When Sr2LaRuO6 (P21/c) is calculated with r²SCAN (remark: without LO-TO splitting), the top optical phonon is 714 cm-1.

When NiMnSe2 (P-3m1) is calculated with r²SCAN, the net moment is 0.8 μB/atom.

We ran r²SCAN on ordered MgSe<sub>0.5</sub>S<sub>0.5</sub> (P3m1, no. 156) (at 300 K) and found that its lattice thermal conductivity (a) is 21 W/(m K), its lattice thermal conductivity (b) is 21 W/(m K) and its lattice thermal conductivity (c) is 15 W/(m K).

We ran HSE06 with spin–orbit coupling on hole-type charge carriers in HfLa<sub>2</sub>O<sub>5</sub> (Pnma, no. 62) and found that its Seebeck coefficient at 300 K (doping 1e+18 per cm³) is 727 μV/K, its Seebeck coefficient at 300 K (doping 1e+19 per cm³) is 528 μV/K, its Seebeck coefficient at 300 K (doping 1e+20 per cm³) is 331 μV/K and its Seebeck coefficient at 300 K (doping 1e+21 per cm³) is 138 μV/K.

We ran r²SCAN on ZnBaB<sub>2</sub>O<sub>5</sub> (C2, no. 5) and found that its mean phonon frequency (Ba) is 98 cm-1, its mean phonon frequency (Zn) is 186 cm-1, its mean phonon frequency (B) is 899 cm-1 and its mean phonon frequency (O) is 494 cm-1.

When W<sub>2</sub>Sr<sub>3</sub>N<sub>6</sub> (I4/mmm, no. 139) is calculated with r²SCAN, the nearest neighbours (W–N) is 1.81 Å and the nearest neighbours (Sr–N) is 2.65 Å.

We ran r²SCAN on zinc-blende cadmium monoxide and found that its mean on site force constant (Cd) is 142 N/m and its mean on site force constant (O) is 153 N/m.

When calcium borohydride borate (Cmc2<sub>1</sub>, no. 36) is calculated with r²SCAN, the static permittivity is 8.

We ran r²SCAN on InPd<sub>2</sub>Dy<sub>2</sub> (P4/mbm, no. 127) and found that its superconducting gap without 4f moments is 0.020 meV, its London penetration depth without 4f moments is 62 nm, its coherence length without 4f moments is 3900 nm, its Sommerfeld coefficient with phonon enhancement is 7.7 mJ/(K² mol of formula units), its states of both spins at Fermi level is 0.47 per eV per atom and its plasma energy is 3.8 eV.

We ran r²SCAN on LaCuSe2 (P21/c) and found that its rms displacement along one axis at 0 K (La) is 0.037 Å, its rms displacement along one axis at 0 K (Cu) is 0.055 Å and its rms displacement along one axis at 0 K (Se) is 0.042 Å.

We ran r2SCAN with spin–orbit coupling on electron transport in TlC<sub>4</sub>O<sub>2</sub>F<sub>2</sub> (P-1, no. 2) and found that its Seebeck coefficient at 600 K (doping 1e+18 per cm³) is -607 μV/K, its Seebeck coefficient at 600 K (doping 1e+19 per cm³) is -409 μV/K, its Seebeck coefficient at 600 K (doping 1e+20 per cm³) is -217 μV/K and its Seebeck coefficient at 600 K (doping 1e+21 per cm³) is -52 μV/K.

We ran r2SCAN with spin–orbit coupling on tungsten diphosphide (Cmc2<sub>1</sub>, no. 36) (remark: The undoped crystal's own electrons and holes change the coefficient by 10 μV/K or more up to 10²¹ per cm³ at 300 K, up to 10²¹ at 600 K and up to 10²¹ at 900 K, and the second set's often at heavier doping and lower temperature too. Those values hang on the overlap, and on giving electrons and holes the same relaxation time. r2SCAN can close a real gap. HSE06 gives these bands no gap) and found that its undoped conductivity over relaxation time (300 K) is 110 ×10¹⁸ per Ω m s, its undoped conductivity over relaxation time (600 K) is 110 ×10¹⁸ per Ω m s and its undoped conductivity over relaxation time (900 K) is 110 ×10¹⁸ per Ω m s.

When SrAsS<sub>3</sub> (P2<sub>1</sub>/c, no. 14) is calculated with r2SCAN and r2SCAN+rVV10, the static permittivity is 9.

When monoclinic K2TiS3 (No. 15) is calculated with r2SCAN+rVV10 (remark: without LO-TO splitting), the top optical phonon is 479 cm-1.

We ran r2SCAN+rVV10 on 1T-hafnium(IV) telluride (P-3m1, no. 164) (at 600 K) and found that its cubic forces at classical thermal displacements percent of harmonic is 26, its four phonon percent of heat carrying phonons scattering is 10 and its tunnelling percent of conductivity is 2.

We ran r2SCAN+rVV10 on Cs2Ni3S4 (P63/mmc) and found that its energy above hull is 0.0 meV/atom, its cohesive energy is 4.08 eV/atom and its density is 4.33 g/cm³.

We ran r2SCAN+rVV10 on InS (P63/mmc) and found that its rms displacement along one axis at 298 K (In) is 0.117 Å and its rms displacement along one axis at 298 K (S) is 0.114 Å.

When anorpiment (arsenious sulfide) (at 300 K) is calculated with r2SCAN+rVV10, the lattice thermal conductivity is 1.4 W/(m K), the isotopically pure lattice thermal conductivity is 1.5 W/(m K), the lattice thermal conductivity in 100 nm grains is 1.2 W/(m K), the lattice thermal diffusivity is 0.96 mm²/s, the isochoric heat capacity is 1.51 MJ/(m³ K) and the heat capacity weighted anharmonic linewidth percent of frequency is 1.6. As measured, As2S3 (amorphous) has a thermal conductivity of 0.16 W/(m K) (283 K).

We ran HSE06 with spin–orbit coupling on electrons in cubic antiperovskite Ca3GeO (Pm-3m) and found that its Seebeck coefficient at 600 K (doping 1e+18 per cm³) is -404 μV/K, its Seebeck coefficient at 600 K (doping 1e+19 per cm³) is -253 μV/K and its Seebeck coefficient at 600 K (doping 1e+20 per cm³) is -104 μV/K.

When electrons in BaAu2F12 (P-4m2) is calculated with r2SCAN with spin–orbit coupling, the Seebeck coefficient at 300 K (doping 1e+18 per cm³) is -644 μV/K, the Seebeck coefficient at 300 K (doping 1e+19 per cm³) is -447 μV/K, the Seebeck coefficient at 300 K (doping 1e+20 per cm³) is -256 μV/K and the Seebeck coefficient at 300 K (doping 1e+21 per cm³) is -97 μV/K.

When Ca<sub>4</sub>P<sub>2</sub>Te (I-42d, no. 122) is calculated with r2SCAN+rVV10 and r2SCAN, the largest longitudinal e is 0.34 C/m², the largest longitudinal d is 7.0 pC/N, the largest shear d is 13.0 pC/N, the size of hydrostatic d is 0.0 pC/N, the largest longitudinal g is 43.0 mV m/N and the largest thickness coupling k2 is 0.9 %.

When sodium metaphosphate (P-1, no. 2) is calculated with r²SCAN, the vibrational free energy (50 K) is 89 meV/atom, the vibrational free energy (100 K) is 87 meV/atom, the vibrational free energy (200 K) is 78 meV/atom, the vibrational free energy (298 K) is 63 meV/atom, the vibrational free energy (600 K) is -17 meV/atom and the vibrational free energy (1000 K) is -174 meV/atom.

When akimotoite (magnesium metasilicate) (R-3, no. 148) is calculated with r²SCAN (remark: without LO-TO splitting), the top optical phonon is 797 cm-1. Experiment gives MgSiO3 (R-3) a highest zone-centre phonon of 802 cm⁻¹ (powder, 293 K, Raman spectroscopy).

When silver(I) tricyanomethanide (Ima2, no. 46) is calculated with r2SCAN and r2SCAN+rVV10 (remark: signs depend on the cell's orientation), the Pockels coefficient (r23) is 3.66 pm/V, the Pockels coefficient (r33) is -3.10 pm/V, the Pockels coefficient (r13) is 2.29 pm/V, the Pockels coefficient (r42) is 2.19 pm/V and the Pockels coefficient (r51) is 0.81 pm/V.

When Hf7TiO16 (P1) is calculated with r²SCAN, the hole Frohlich coupling is 3.37, the hole polaron binding is 261 meV, the hole polaron mass is 5.0 m_e and the mean longitudinal polar phonon is 74 meV.

When Ni<sub>2</sub>Hf<sub>3</sub>Si<sub>3</sub> (Cmcm, no. 63) is calculated with r²SCAN, the rms displacement along one axis at 0 K (Hf) is 0.029 Å, the rms displacement along one axis at 0 K (Ni) is 0.041 Å and the rms displacement along one axis at 0 K (Si) is 0.045 Å.

When chalcopyrite Ga2AsP (I-42d) is calculated with r²SCAN, the nearest neighbours (Ga–P) is 2.37 Å and the nearest neighbours (Ga–As) is 2.45 Å.

When Ta2PdS6 (C2/m) is calculated with HSE06 with spin–orbit coupling, the undoped carriers of each sign (300 K) is 9.8e+16 per cm³, the undoped carriers of each sign (600 K) is 5.5e+18 per cm³ and the undoped carriers of each sign (900 K) is 2.5e+19 per cm³.

We ran r2SCAN with spin–orbit coupling on hole-type charge carriers in titanium niobate (Cm, no. 8) (remark: The holes are so heavy that they may hop rather than move in bands, which the calculation assumes) and found that its highest power factor over relaxation time (300 K) is 8.4 ×10¹⁰ W/(m K² s), its highest power factor over relaxation time (600 K) is 17 ×10¹⁰ W/(m K² s) and its highest power factor over relaxation time (900 K) is 23 ×10¹⁰ W/(m K² s).

When ScNbO4 (I41/a) is calculated with r²SCAN, the highest polar longitudinal frequency is 831 cm-1.

We ran r²SCAN on ordered PbZr<sub>0.5</sub>Ti<sub>0.5</sub>O<sub>3</sub> (P4mm, no. 99) (remark: has imaginary modes; without LO-TO splitting) and found that its top optical phonon is 809 cm-1.

We ran r²SCAN on La<sub>2</sub>SiO<sub>4</sub>Se (Pbcm, no. 57) and found that its rms displacement at 298 K (La, a) is 0.078 Å, its rms displacement at 298 K (La, b) is 0.083 Å, its rms displacement at 298 K (La, c) is 0.091 Å, its rms displacement at 298 K (Si, a) is 0.062 Å, its rms displacement at 298 K (Si, b) is 0.070 Å and its rms displacement at 298 K (Si, c) is 0.066 Å.